DFT-r2SCAN gives TlMnOSe [P4/nmm] a cell parameter a of 4.163 Å, a lattice parameter c of 10.11 Å, a calculated density of 6.716 g/cm^3 and an average nearest-neighbour interatomic distance of 2.409 Å.

When unstrained Cu3As2O8 (lammerite, P21/c) is measured, the density is 5.18 g/cm³. DFT-HSE06 predicts that Cu$_{3}$As$_{2}$O$_{8}$ [P$\bar{1}$] (-2.25% axial strain in the [100] direction) (remark: not the ground state) has a cell parameter a of 4.959 Å, a lattice parameter b of 5.648 Å, a lattice parameter c of 6.398 Å, a calculated density of 4.914 g/cm^3, an average nearest-neighbour interatomic distance of 1.735 Å and a d$_{min}$(As–first shell) of 1.655 Å.

DFT-r2SCAN predicts that Ta6CrMo5 [Immm] has a cell parameter a of 4.518 Å, a lattice parameter b of 6.391 Å, a lattice parameter c of 13.57 Å, a calculated density of 13.71 g/cm^3, an average nearest-neighbour interatomic distance of 2.750 Å and a d$_{min}$(Cr–first shell) of 2.744 Å.

DFT-r2SCAN gives HfZr3SiC2 [Cmcm] a cell parameter a of 3.422 Å, a lattice parameter b of 11.26 Å, a lattice parameter c of 11.63 Å, a calculated density of 7.476 g/cm^3 and an average nearest-neighbour interatomic distance of 2.357 Å.

DFT-r2SCAN gives HfZrMo$_{4}$O$_{16}$ [C2] (at a pressure of 10 GPa) a cell parameter a of 11.48 Å, a lattice parameter b of 7.420 Å, a lattice parameter c of 7.258 Å, a calculated density of 5.776 g/cm^3, an average nearest-neighbour interatomic distance of 1.815 Å and a d$_{min}$(Hf–first shell) of 2.075 Å.

DFT-HSE06 predicts that InAl$_{3}$As$_{3}$Sb [Amm2] has a cell parameter a of 4.170 Å, a lattice parameter b of 8.351 Å, a lattice parameter c of 11.82 Å, a calculated density of 4.376 g/cm^3 and an average nearest-neighbour interatomic distance of 2.499 Å.

DFT-r2SCAN gives V$_{5}$Mn$_{4}$Cu [P4/mmm] (at a pressure of 3 GPa) a cell parameter a of 2.859 Å, a lattice parameter c of 14.32 Å, a calculated density of 7.632 g/cm^3, an average nearest-neighbour interatomic distance of 2.461 Å, a d$_{min}$(Cu–first shell) of 2.538 Å and a d$_{max}$ from Cu to its first coordination shell of 2.890 Å.

PBE+U gives V$_{3}$InO$_{7}$ [P2$_{1}$/m] a cell parameter a of 6.460 Å, a lattice parameter b of 3.682 Å, a lattice parameter c of 11.41 Å and a lattice parameter β (conventional cell) of 95.00 deg.

DFT-r2SCAN predicts that ordered Ta$_{0.5}$Nb$_{0.5}$Pd$_{2}$ [Cmmm] has a cell parameter a of 4.753 Å, a lattice parameter b of 8.416 Å, a lattice parameter c of 4.753 Å, a calculated density of 12.22 g/cm^3, an average nearest-neighbour interatomic distance of 2.742 Å and a d$_{min}$(Nb–first shell) of 2.743 Å.

DFT-r2SCAN gives Ta$_{2}$Nb$_{2}$C$_{5}$ [Cm] a cell parameter a of 9.984 Å, a lattice parameter b of 4.381 Å, a lattice parameter c of 7.060 Å, a calculated density of 9.242 g/cm^3, an average nearest-neighbour interatomic distance of 2.153 Å and a lattice parameter β (conventional cell) of 135.0 deg.

DFT-HSE06 gives In$_{2}$Ga$_{3}$Al$_{3}$N$_{8}$ [P3m1] a cell parameter a of 3.236 Å, a lattice parameter c of 21.14 Å, a calculated density of 5.473 g/cm^3 and an average nearest-neighbour interatomic distance of 1.933 Å.

DFT-HSE06 predicts that ordered AlAs$_{0.75}$Sb$_{0.25}$ [R3m] (+2% axial strain in the [0001] direction) has a cell parameter a of 4.083 Å, a lattice parameter c of 41.06 Å, a calculated density of 3.820 g/cm^3, an average nearest-neighbour interatomic distance of 2.502 Å, a d$_{min}$(As–first shell) of 2.484 Å and a d$_{max}$ from As to its first coordination shell of 2.496 Å.

HSE06+D3 predicts that C$_{3}$H$_{9}$ClGe [P2$_{1}$/m] (at a pressure of 4 GPa) has a cell parameter a of 5.739 Å, a lattice parameter b of 7.061 Å, a lattice parameter c of 6.166 Å, a calculated density of 2.036 g/cm^3, an average nearest-neighbour interatomic distance of 1.224 Å and an average Ge-site bond length (3 nearest neighbors) of 1.914 Å.

DFT-r2SCAN predicts that Hf$_{3}$InO [Cmcm] has a cell parameter a of 3.264 Å, a lattice parameter b of 11.49 Å, a lattice parameter c of 9.384 Å, a calculated density of 12.57 g/cm^3, an average nearest-neighbour interatomic distance of 2.385 Å and a d$_{min}$(In–first shell) of 2.938 Å.

DFT-HSE06 predicts that ilmenite-type CuVO$_{3}$ [R$\bar{3}$] has a cell parameter a of 4.937 Å, a lattice parameter c of 14.50 Å, a calculated density of 5.289 g/cm^3 and an average nearest-neighbour interatomic distance of 1.804 Å.

DFT-PBEsol predicts that MgMnSe2 [P4/mmm] (remark: not the ground state) has a cell parameter a of 3.794 Å, a lattice parameter c of 16.21 Å, a calculated density of 5.063 g/cm^3, an average nearest-neighbour interatomic distance of 2.670 Å, a d$_{min}$(Mn–first shell) of 2.657 Å and a d$_{max}$ from Mn to its first coordination shell of 2.687 Å.

DFT-HSE06 predicts that LiFeBr$_{2}$I$_{2}$ [C2] has a cell parameter a of 9.088 Å, a lattice parameter b of 11.23 Å, a lattice parameter c of 6.378 Å, a calculated density of 3.355 g/cm^3, an average nearest-neighbour interatomic distance of 2.455 Å and a lattice parameter β (conventional cell) of 133.6 deg.

DFT-PBEsol gives TiTa2NiSi4 [Pmm2] a cell parameter a of 3.389 Å, a lattice parameter b of 7.413 Å, a lattice parameter c of 4.544 Å, a calculated density of 8.447 g/cm^3, an average nearest-neighbour interatomic distance of 2.485 Å and a d$_{min}$(Ti–first shell) of 2.574 Å.

DFT-r2SCAN predicts that Au$_{3}$Cu$_{7}$ [C2/m] has a cell parameter a of 13.64 Å, a lattice parameter b of 3.771 Å, a lattice parameter c of 5.337 Å, a calculated density of 12.83 g/cm^3, an average nearest-neighbour interatomic distance of 2.613 Å and a lattice parameter β (conventional cell) of 102.3 deg.

DFT-r2SCAN gives La2IrO5 [I4/m] (at 5 GPa) a cell parameter a of 9.039 Å, a lattice parameter c of 5.596 Å, a calculated density of 7.989 g/cm^3, an average nearest-neighbour interatomic distance of 2.088 Å, a d$_{min}$(Ir–first shell) of 1.923 Å and a d$_{max}$ from Ir to its first coordination shell of 1.923 Å.

DFT-r2SCAN predicts that Cu6InSn [P-6m2] (-0.75% biaxial strain in the (0001) plane) has a cell parameter a of 5.456 Å, a lattice parameter c of 4.303 Å, a calculated density of 9.202 g/cm^3, an average nearest-neighbour interatomic distance of 2.601 Å, a d$_{min}$(Cu–first shell) of 2.559 Å and a d$_{max}$ from Cu to its first coordination shell of 2.897 Å.

DFT-r2SCAN predicts that RuCo$_{2}$Ni$_{2}$Si$_{10}$ [R3m] (-1.2% axial strain in the [0001] direction) has a cell parameter a of 3.793 Å, a lattice parameter c of 47.08 Å, a calculated density of 5.240 g/cm^3, an average nearest-neighbour interatomic distance of 2.299 Å, a d$_{min}$(Ru–first shell) of 2.379 Å and a d$_{max}$ from Ru to its first coordination shell of 2.506 Å.

Measurements on EuCu2Si2 (ThCr2Si2 type, I4/mmm) at ambient pressure find a = 4.055, c = 9.918 Å (powder, 300 K, X-ray diffraction). DFT-PBEsol predicts that EuCu$_{2}$Si$_{2}$ [I4/mmm] (at a pressure of 8 GPa) has a cell parameter a of 3.928 Å, a lattice parameter c of 9.676 Å, a calculated density of 7.455 g/cm^3, an average nearest-neighbour interatomic distance of 2.462 Å, a d$_{min}$(Cu–first shell) of 2.334 Å and a d$_{max}$ from Cu to its first coordination shell of 2.334 Å.

DFT-r2SCAN gives RuNi$_{5}$Cu$_{2}$ [P$\bar{6}$m2] (at a pressure of 10 GPa) a cell parameter a of 2.490 Å, a lattice parameter c of 16.24 Å, a calculated density of 9.940 g/cm^3, an average nearest-neighbour interatomic distance of 2.439 Å, a d$_{min}$(Ni–first shell) of 2.408 Å and a ΔV/V$_{0}$ of -4.427 %.

In experiments on Mg14Si5O24 (Pbam), a = 10.048, b = 14.178, c = 5.868 Å (diffraction, on the paper's own axes). In experiments on unstrained Mg14Si5O24 (anhydrous B, Pbam), the density is 3.435 g/cm³ (from X-ray cell). DFT-HSE06 gives Anh-B (Mg$_{14}$Si$_{5}$O$_{24}$) (biaxial ε$_{∥}$ = +2%, (001) plane) a cell parameter a of 10.26 Å, a lattice parameter b of 14.47 Å, a lattice parameter c of 5.809 Å, a calculated density of 3.331 g/cm^3, an average nearest-neighbour interatomic distance of 1.826 Å and a d$_{min}$(Mg–first shell) of 2.012 Å.

DFT-HSE06 gives Mg$_{4}$ZnHgAs$_{4}$ [P3m1] (-3% axial strain in the [0001] direction) a cell parameter a of 4.241 Å, a lattice parameter c of 13.17 Å, a calculated density of 5.366 g/cm^3, an average nearest-neighbour interatomic distance of 2.670 Å, a d$_{min}$(Mg–first shell) of 2.585 Å and a d$_{max}$ from Mg to its first coordination shell of 3.000 Å.

As measured, AgBi3S5 (C2/m) has a = 13.305, b = 4.042, c = 16.417 Å (X-ray diffraction, on the paper's own axes). As measured, unstrained AgBi3S5 (C2/m) has a density of 6.8 g/cm³ (pycnometer). DFT-r2SCAN predicts that AgBi3S5 [C2/m] (+1.5% biaxial strain in the (100) plane) has a cell parameter a of 13.29 Å, a lattice parameter b of 4.098 Å, a lattice parameter c of 16.85 Å, a calculated density of 6.513 g/cm^3, an average nearest-neighbour interatomic distance of 2.643 Å and a d$_{min}$(S–first shell) of 2.550 Å.

DFT-r2SCAN predicts that Ti$_{4}$MoSi$_{3}$ [Cmmm] (at a pressure of 2 GPa) has a cell parameter a of 5.622 Å, a lattice parameter b of 11.59 Å, a lattice parameter c of 3.583 Å, a calculated density of 5.285 g/cm^3 and an average nearest-neighbour interatomic distance of 2.658 Å.

DFT-r2SCAN gives NbW$_{5}$Mo [Fmm2] (biaxial ε$_{∥}$ = +1.5%, (001) plane) a cell parameter a of 3.226 Å, a lattice parameter b of 4.565 Å, a lattice parameter c of 31.17 Å, a calculated density of 16.04 g/cm^3, an average nearest-neighbour interatomic distance of 2.733 Å and a d$_{min}$(W–first shell) of 2.719 Å.

DFT-r2SCAN predicts that Bi$_{2}$AsSeCl [I$\bar{4}$m2] (at a pressure of 0.5 GPa) has a cell parameter a of 4.582 Å, a lattice parameter c of 13.18 Å, a calculated density of 7.288 g/cm^3, an average nearest-neighbour interatomic distance of 2.993 Å, a d$_{min}$(Se–first shell) of 3.625 Å and a d$_{max}$ from Se to its first coordination shell of 4.013 Å.

DFT-r2SCAN gives CuAuSn$_{8}$ [C222] a cell parameter a of 6.409 Å, a lattice parameter b of 12.00 Å, a lattice parameter c of 6.435 Å, a calculated density of 8.123 g/cm^3, an average nearest-neighbour interatomic distance of 2.796 Å and a d$_{min}$(Au–first shell) of 2.891 Å.

DFT-r2SCAN gives BaZnCd6 [P4/mmm] a cell parameter a of 4.701 Å, a lattice parameter c of 9.281 Å, a calculated density of 7.103 g/cm^3, an average nearest-neighbour interatomic distance of 2.909 Å, a d$_{min}$(Zn–first shell) of 2.786 Å and a d$_{max}$ from Zn to its first coordination shell of 2.786 Å.